Simulation summary

CdBa₂Te₃ in No. 62 | HSE | theoretical direct band gap 2.16 eV
TaTi₃N in No. 221 | r²SCAN+rVV10 | calculated density 7.84 g/cm3 | decomposition energy ΔEd (compound minus competing phases) 78 meV atom⁻¹ | cohesive energy Ec 6.40 eV per atom | density of states at the Fermi energy 0.51 per eV per atom
NaLi2Sb in Fm-3m | HSE | theoretical bandgap energy 1.23 eV
Pd₅Sr in No. 191, (213̄0)-oriented surface | DFT-LDA | work function φ 4.22 eV
ordered Mg₀.₂₅Zn₀.₇₅S in No. 215 | HSE | net magnetic moment μ 0.00 Bohr magnetons per atom
Ni₂SrP₂ in No. 139 | r²SCAN+rVV10 | formation energy -0.88 eV per atom
Cu₃AsTe₄ in No. 121, B interstitial (Bᵢ) | r²SCAN+rVV10 | excess volume of the cell with one added B atom over the pristine cell 5.5 Å^3 | net spin moment change of the simulation cell after inserting one boron atom 0.00 μB
ordered Cd₀.₂Zn₀.₈S in No. 82 | HSE06+D3 | theoretical direct band gap 3.13 eV | theoretical band gap including spin-orbit coupling 3.10 eV | calculated density 4.40 g/cm3 | decomposition energy ΔEd (compound minus competing phases) 6 meV atom⁻¹; vs experiment: Cd0.2Zn0.8S (alloy, F-43m): band gap 3.25 eV (film, 190 nm, optical absorption)
PbPdCa in No. 189, (112̄1)-oriented surface | r²SCAN (remark: on the PdPb side of (11−21), with the saddle 0.48 eV below the gas) | r2SCAN activation energy for H₂S dissociation from the gas phase 0.00 eV
Al₅Pd₂Ac in No. 71, (1 0 0)-oriented surface | r²SCAN | work function φ 4.17 eV
Zr4N3 in C2/m, (001) surface | r²SCAN | surface energy 2.05 J/m^2
CaPd2Cu3 in P6/mmm, (21-30) surface | r²SCAN | surface energy 1.43 J/m^2
ErZr2Fe9 in R-3m, (10-17) surface | r²SCAN | work function φ 3.91 eV
NiIr3Si2 in P21/m | r²SCAN | volume 12.8 Å3/atom
Mg₃V₂O₈ (magnesium orthovanadate) in No. 12 | HSE | theoretical direct band gap 4.99 eV; vs experiment: Mg3V2O8 (Cmce): optical gap 3.85 eV (fundamental absorption boundary, optical absorption)
Sr₈Ba₇KO₁₆ in No. 12, (1 1 2)-oriented surface | r²SCAN | surface energy 0.66 J/m^2